Computed values

Within PET-OMAD-S (machine-learned potential), zinc-blende SnSi is found to have a mean atomic volume of 26.9 A^3/atom.

Within DFT-PBEsol, GaBP2 in P3m1 is found to have a GH of 81.56 GPa, a Young's modulus (Voigt–Reuss–Hill average) of 196.7 GPa, a second-order elastic constant C11 of 217.2 GPa, a second-order elastic constant C12 of 52.21 GPa and a second-order elastic constant C13 of 40.84 GPa.

D022 TiAl3 in I4/mmm was studied in DFT-PBE, where its density of electronic states g(E) within roughly 0.2 eV on either side of the Fermi level equals 0.442 states/eV per atom and its mean carrier speed at the Fermi energy equals 4.657 10⁵ m/s.

In experiments on Li2S (Fm-3m) at ambient pressure, the highest zone-centre phonon is 373 cm⁻¹ (powder, Raman spectroscopy). cubic Li2S (at 20 GPa) was studied in PET-OMAD-S (machine-learned potential) (remark: without LO-TO splitting), where its highest-frequency Γ mode without LO–TO splitting equals 546 cm^-1.

Within DFT-PBEsol, hexagonal Na3P in P6_3/mmc ((0001)-plane biaxial strain: -1%) is found to have a lowest Γ-point phonon frequency excluding acoustic modes (imaginary reported as negative) of 85.26 cm^-1.

Within DFT-PBEsol, α-Ta2C ((0001)-plane biaxial strain: -2.4%) is found to have a bulk resistivity × MFP, c direction of 22.07 10⁻¹⁶ Ω m², an E(ε) − E(0) of 30.06 meV atom⁻¹ and a direction-averaged in-plane stress σip (positive for tension) of -15.24 GPa.

Experimentally, unstrained TiH2 (Fm-3m) has a resistivity of 71 μΩ cm (polycrystal, 298 K, AC impedance at 10 Hz). Within DFT-PBEsol, TiH2 in I4/mmm (with the lattice vectors of ZrH2) is found to have a phonon-limited basal-plane resistivity at 300 K of 32.57 micro-ohm cm, a 300 K lattice-scattering resistivity along c of 29.85 micro-ohm cm, an EPC constant λ of 0.219 and an electron mean free path λ (300 K) of 6.710 nm.

GaAl2P3 in I-4m2 was studied in HSE06@PBE, where its computed min. direct gap equals 2.598 eV.